Simulation summary

α-GeS, isolated sheet, 2-layer; r2SCAN; theoretical band gap Eg 1.65 eV; vs experiment: GeS (Pnma): band gap 1.6 eV (nanostructure, 60 layers, absorption edge)